First-principles data

formula; symmetry; system; theory; remark; result; experimental value
NbSeS; P-3m1; -; GGA-PBE; -; "density 4.82 g/cm3; E_hull (compound itself excluded from the hull) 9 meV/atom; cohesion energy 5.19 eV/atom; N(E_F) 1.02 per eV per atom"; -
Y2NiBr; Pnma; -; r2SCAN+rVV10; -; formation energy -0.88 eV/atom; -
Rb2Cu9S6; Pmm2, No. 25; -; r²SCAN; -; formation energy -0.49 eV/atom; -
Sm2PaPO4; R-3m, No. 166; -; r²SCAN; -; formation energy -3.43 eV/atom; -
Si: the Si(001) surface with 2 Cl and 1 O added, structure b742dd; -; -; our DFT code (PBEsol); -; energy relative to the starting structure -0.11 eV; -
KTh4As5; R-3m; (0001) surface; r²SCAN; -; work function φ 1.02 eV; -
NaCl-type lutetium(III) nitride; -; -; GGA-PBE; -; volume per atom 13.5 Å^3/atom; volume = 13.53 Å³/atom (diffraction)
Cd3BeTe4; I-42m, No. 121; -; HSE; -; computed band gap E_g 2.00 eV; -
aluminum-doped 4H-SiC with a doping concentration of 10^18.8 cm⁻³, grown at 1725 °C, an anion share of 0.9 and a hydrogen pressure of 10^−1 bar; -; -; VASP (PBEsol); hydrogen from H2 or its compound with the anion, whichever gives it the lower chemical potential; "log10 of the hole concentration in cm⁻³ 18.08; decimal logarithm of the compensation charge density in cm⁻³ 13.56; chemical-potential supersaturation -0.989 eV"; -
CsLaRh4Ge4; P4/nmm; (001) surface; r²SCAN; -; surface energy γ 0.32 J/m²; -
YPd2Sb; Fm-3m, No. 225; (1 1 0) face; r²SCAN; -; surface energy γ 0.95 J/m²; -
BaThIr7; R-3m; (0001) surface; GGA-PBE; -; work function φ 2.25 eV; -
As in Al9Ga27N36; -; -; HSE06 level and multiphonon plus radiative capture, with detailed balance; -; DLTS peak temp. 357 K; -
Ca3PH2Br; P4/mmm; -; r²SCAN; -; computed direct band gap 2.32 eV; -
ArHgAs4O6; P6/mmm; -; HSE; -; computed band gap E_g 2.29 eV; -
NdMgSnSb; P4/nmm, No. 129; -; r2SCAN+rVV10; -; "density 6.41 g/cm3; E_hull (compound itself excluded from the hull) 60 meV/atom; N(E_F) 0.21 per eV per atom"; -